Simulation summary

crystal & symmetry & system & functional & remark & result & experimental value \\
\hline
sulfur & P3$_{2}$21, #154 & - & r²SCAN+rVV10 & - & formation energy 0.0 eV per atom & S (monoclinic, P21/c): formation enthalpy 0.3 kJ/mol (298 K) \\
Nb$_{3}$Te$_{2}$ & I4/mmm, #139 & - & r²SCAN+rVV10, Reuss's bound at 300 K & - & Reuss bulk modulus at 300 K by r2SCAN 46.2 GPa & - \\
SrCu$_{3}$As$_{2}$ & C2/m, #12 & - & DFT (r2SCAN) & - & magnetic moment 0.0 μB per atom & - \\
Fe$_{5}$IrSi$_{2}$ & R3m, #160 & - & DFT (r2SCAN) & - & formation energy -0.3 eV per atom & - \\
W$_{2}$CoB$_{2}$ & Immm, #71 & - & the Boltzmann equation for a metal (on r²SCAN's electron-phonon coupling, with PBEsol's spin-orbit correction) & - & mean free path of electrons at 300 K in r2SCAN, with any correction for spin-orbit coupling 5.8 nm; phonon-limited resistivity at 300 K in r2SCAN, with any correction for spin-orbit coupling 20.59 μΩ cm; resistivity at 300 K of a square wire 8 nm wide in r2SCAN, with any correction for spin-orbit coupling 24.9 μΩ cm; Drude lifetime of the electrons at 300 K in r2SCAN, with any correction for spin-orbit coupling 13.6 fs; ratio of the highest to the lowest resistivity by direction 1.76; phonon-limited resistivity at 300 K along the best direction 16.05 μΩ cm & - \\
SrSmFeO$_{4}$ & I4mm, #107 & (001) face & DFT (r2SCAN) & may be polar & surface energy 1.1 J/m² & - \\
monoclinic strontium aluminate & - & (011) face & DFT (r2SCAN) & - & surface energy 1.5 J/m² & - \\
AgCdVO4 & Pnma & (110) surface & r²SCAN+rVV10 & - & surface energy 0.9 J/m² & - \\
Sc$_{3}$Fe & Cmcm, #63 & (021) face & DFT (r2SCAN) & - & surface energy 1.3 J/m² & - \\
cuprous chromite & P6$_{3}$/mmc, #194 & - & hybrid DFT (HSE06) & without scattering by spins & lattice thermal conductivity along a at 300 K by the Boltzmann equation in HSE06 70.89 W/(m K); lattice thermal conductivity along b at 300 K by the Boltzmann equation in HSE06 70.89 W/(m K); lattice thermal conductivity along c at 300 K by the Boltzmann equation in HSE06 89.25 W/(m K); mean lattice thermal conductivity with one isotope of each element at 300 K by the Boltzmann equation in HSE06 79.00 W/(m K); lattice thermal conductivity in its best direction at 300 K by the Boltzmann equation in HSE06 89.25 W/(m K) & CuCrO2 (R-3m): thermal conductivity 5.5 W/(m K) (polycrystal, 300 K) \\
Bi$_{3}$FeO$_{7}$ & P2$_{1}$, #4 & (100) face & r²SCAN+U & - & surface energy 0.6 J/m² & - \\
MgNiBr$_{4}$ & C2/m, #12 & - & r²SCAN+rVV10 & - & magnetic moment 0.0 μB per atom & - \\
CaAg$_{2}$Se$_{2}$ & P$\bar{3}$m1, #164 & - & HSE06 with spin-orbit coupling & - & inversion energy by HSE06 (negative if inverted) 1.42 eV; band gap by HSE06 with spin-orbit coupling 1.42 eV; topological band gap by HSE06 0.00 eV & - \\
Zn3BeTe4 & I-42m & - & hybrid DFT (HSE06) & - & complexity factor of the holes in HSE06 1.4; hole mass in HSE06, in the lightest direction 0.44 mₑ; hole mass in HSE06, in the heaviest direction 0.46 mₑ; least vertical distance from the holes' band to the next, near its edge, in HSE06 0.02 eV; assured complexity factor of the holes in HSE06 1.4; assured density-of-states mass of the holes in HSE06 0.57 mₑ & - \\
InCr$_{4}$Se$_{8}$ & F$\bar{4}$3m, #216 & - & Meep, on r²SCAN & - & wire-grid extinction ratio at 365 nm 23.1 dB; wire-grid transmittance at 365 nm 67 % & - \\
BaAg$_{2}$SiS$_{4}$ & I222, #23 & - & r²SCAN+rVV10 & - & lowest optical vibration at Γ 23 cm⁻¹; highest vibration at Γ, with the longitudinal shift 542 cm⁻¹; largest principal static permittivity 11.8 & - \\